Cr3NiSi4 in R3; SevenNet-0 (machine-learned potential); lowest q = 0 optical phonon frequency ν_opt (minus sign if imaginary) 95.82 1/cm
Co6 Si6 Zr1 in No. 191, +3.38% shear strain between [1-100] and [0001]; DFT-r2SCAN; average DOS within approximately ±0.4 eV of the Fermi level 0.537 states/eV per atom; E_strain 5.576 meV/atom; tangential stress 4.464 GPa
MnFe5Ni2 in I4/mmm; WC (remark: doubtful: it includes the strain energy of another functional's geometry); enthalpy of formation 0.11 eV/atom
Al2 Ba1 S4 in No. 97; PET-MAD-S 1.6 (machine-learned potential) (remark: without LO-TO splitting); highest optical phonon frequency at Γ 519 1/cm
Co8 Fe1 in No. 139; DFT (LDA); net magnetization 1.63 μ_B/atom
Fe2 Ge2 Yb1 in No. 139, spins ferromagnetic; r2SCAN+rVV10; average DOS within approximately ±0.4 eV of the Fermi level 2.187 states/eV per atom; spin polarisation near the Fermi level 21.23 %; largest atomic spin magnetic moment 2.709 μ_B
Ag7 Cu1 in No. 12; PET-OMAD-S (machine-learned potential); lowest q = 0 optical phonon frequency ν_opt (minus sign if imaginary) 57.86 1/cm
C5H6N2O5 in No. 2, at 2 GPa; HSE06+D3(BJ); calculated VBM–CBM gap 3.54 eV
AlB4N5 in I-4, -3% uniaxial strain along [001]; DFT-PBEsol; hole effective mass (harmonic mean over directions) 0.612 mₑ; E_strain 9.746 meV/atom; uniaxial stress (+ tensile, − compressive) -15.04 GPa
BeCd3Se2Te2 in Pmm2; DFT-HSE06; E_onset (α = 10 μm⁻¹) 2.850 eV; reflectivity at 589 nm 22.96 %; n at 589 nm 2.831; extinction coefficient κ (λ = 589 nm) 0.149; n at 193 nm 1.875; extinction coefficient κ (λ = 193 nm) 2.180
zincblende PbTe; DFT-HSE06; calculated minimum direct band gap 1.604 eV [experiment: PbTe (rocksalt, Fm-3m): smallest direct gap 0.32 eV (300 K)]
kesterite-type Cu2ZnGeTe4, at 3 GPa; DFT-r2SCAN (remark: doubtful: the gap is so narrow that the bands may be crossed or inverted); calculated VBM–CBM gap 0.09 eV
Bi-IV, -1% uniaxial strain along [010]; DFT-HSE06; V/N 31.4 A^3/atom [experiment: unstrained Bi (R-3m): volume 35.38 Å³/atom (diffraction)]
Hg1 Pb1 Se1 Te1 in No. 160; PET-OMat-S (machine-learned potential); single-crystal elastic constant C11 35.84 GPa; single-crystal elastic constant C12 21.42 GPa; single-crystal elastic constant C13 17.68 GPa; single-crystal elastic constant C33 32.29 GPa; single-crystal elastic constant C44 -7.09 GPa
Se4 Te1 Zr1 in No. 12; PET-MAD-S 1.6+D3(BJ) (machine-learned potential); lowest q = 0 optical phonon frequency ν_opt (minus sign if imaginary) 53.96 1/cm
Al2 Cs1 K1 Pb2 in No. 99; HSEsol (remark: doubtful: the k-mesh, or the interpolation on it, may be too coarse); average DOS within approximately ±0.2 eV of the Fermi level 0.096 states/eV per atom
TaSn3S7Te in P3m1; r2SCAN+rVV10; average DOS within approximately ±0.4 eV of the Fermi level 0.316 states/eV per atom
Al3Ga4P6As in R3m; DFT-PBEsol; electron band mass 0.37 mₑ
Al3 Ga3 Mn2 in No. 35; HISS (remark: doubtful: it includes the strain energy of another functional's geometry); relative energy E_rel (reference: C222 ordering) 7.539 meV/atom
Ca3HfTiMnO9 in P3m1; PBEsol+DMFT; maximum long-time d-shell magnetic moment in the paramagnetic phase 2.914 μ_B; largest instantaneous d-electron local moment 3.121 μ_B
BaRuO3 in P21/m, on the lattice of SrRuO3; HSEsol; elastic Debye temperature θ_D 466.5 K
KHf2PbO6 in C2/c; DFT-r2SCAN; D_calc 6.667 g/cm^3; mean nearest-neighbor separation 2.091 Å; lattice parameter a 12.24 Å; b 9.761 Å; lattice constant c 6.033 Å; angle between the a and c axes of the conventional cell 104.9 °
C6 Si5 Sn1 in No. 115; DFT-PBEsol; enthalpy of formation -0.04 eV/atom
Bi1 Ga2 Ir4 Nb4 Sb1 in No. 82, +2.25% shear strain between [110] and [001]; DFT-PBEsol; calculated minimum direct band gap 0.346 eV